We ran r2SCAN+rVV10 on orthorhombic MgAu₂ [Cmcm, #63] and found that its volume is 17.1 Å³ per atom. We ran r²SCAN on rhombohedral Sr₂GaSbO₆ [R-3, #148] and found that its volume is 12.2 Å³ per atom. When Sr2GeN2 [Cmce] is calculated with r²SCAN, the volume is 18.8 Å³ per atom. As measured, Sr2GeN2 (P42/mbc) has a volume of 18.74 Å³/atom (diffraction). We ran r2SCAN+rVV10 on Zr10In3Bi3 [P-62m] and found that its volume is 23.1 Å³ per atom. We ran PBEsol on orthorhombic Ta₂Ru₃Pd₃ [Pmmm, #47] and found that its volume is 14.5 Å³ per atom. When Sn4S5 [I4/m] is calculated with r2SCAN+rVV10, the volume is 24.2 Å³ per atom. We ran r2SCAN+rVV10 on orthorhombic MgBe₂Te₃ [Cmc2₁, #36] and found that its volume is 25.7 Å³ per atom. When CaZnF4 [I41/a] is calculated with PBEsol, the volume is 12.6 Å³ per atom. Experiment gives it a volume of 13.00 Å³/atom (diffraction). When MnRh2O4 [Fd-3m] is calculated with r2SCAN+U, the volume is 11.5 Å³ per atom. When 3R-NbS2 [R3m] is calculated with r2SCAN+rVV10, the volume is 19.7 Å³ per atom. When trigonal Ti₃Se₂S₄ [P3m1, #156] is calculated with r2SCAN+rVV10, the volume is 20.2 Å³ per atom. When triclinic Ba₃Bi₂V₃O₁₄ [P-1, #2] is calculated with r²SCAN, the volume is 16.5 Å³ per atom. When trigonal ZrTeS [P3m1, #156] is calculated with r2SCAN+rVV10, the volume is 27.0 Å³ per atom. We ran r²SCAN on orthorhombic LiBaGe₂ [Pnma, #62] and found that its volume is 25.7 Å³ per atom. We ran r2SCAN+rVV10 on α-zinc pyrovanadate [C2/c, #15] and found that its volume is 12.8 Å³ per atom. As measured, Zn2V2O7 (C2/m) has a volume of 12.71 Å³/atom (diffraction). When rhombohedral Mg₂CoZn₃ [R-3m, #166] is calculated with r²SCAN, the volume is 15.1 Å³ per atom. When rhombohedral Hf₅Al₂C₃ [R-3m, #166] is calculated with r2SCAN+rVV10, the volume is 15.7 Å³ per atom. When monoclinic La₂Ga₂Si₃ [C2/m, #12] is calculated with r²SCAN, the volume is 22.9 Å³ per atom. We ran r2SCAN+rVV10 on hexagonal Y₃CuSnSe₇ [P6₃, #173] and found that its volume is 24.0 Å³ per atom. When monoclinic Li₅Fe₅Cr₂O₁₂ [C2, #5] is calculated with r2SCAN+U, the volume is 9.0 Å³ per atom. We ran r²SCAN on cubic PbPtTe [P2₁3, #198] and found that its volume is 24.8 Å³ per atom. When triclinic LiAg₃O₄ [P-1, #2] is calculated with r²SCAN, the volume is 12.9 Å³ per atom. We ran r2SCAN+rVV10 on triclinic KSn(SO₄)F [P-1, #2] and found that its volume is 15.8 Å³ per atom. Experiment gives it a volume of 16.49 Å³/atom (diffraction). We ran r2SCAN+rVV10 on tetragonal Sc₄GeTe₄ [P4₁, #76] and found that its volume is 26.5 Å³ per atom. We ran r2SCAN+U on Al4Cr2O9 [P-3c1] and found that its volume is 8.9 Å³ per atom. We ran r²SCAN on Zn3Al2 [R-3m] and found that its volume is 15.1 Å³ per atom. We ran rev-vdW-DF2 on triclinic HgZrS₂ [P-1, #2] and found that its volume is 25.4 Å³ per atom. When rhombohedral SrIn₂As₂ [R-3m, #166] is calculated with r²SCAN, the volume is 28.6 Å³ per atom. When rhombohedral PbGa₃O₆ [R-3, #148] is calculated with r²SCAN, the volume is 11.9 Å³ per atom. When orthorhombic Sr₃P₄ [Fdd2, #43] is calculated with r²SCAN, the volume is 26.1 Å³ per atom. Measurements on Sr3P4 (Fdd2) find a volume of 25.90 Å³/atom (diffraction). We ran r2SCAN+U+rVV10 on tetragonal FeTiSbO₆ [P4₂nm, #102] and found that its volume is 10.8 Å³ per atom. We ran r²SCAN on orthorhombic Ba₅Bi₃O₁₁ [Amm2, #38] and found that its volume is 18.5 Å³ per atom.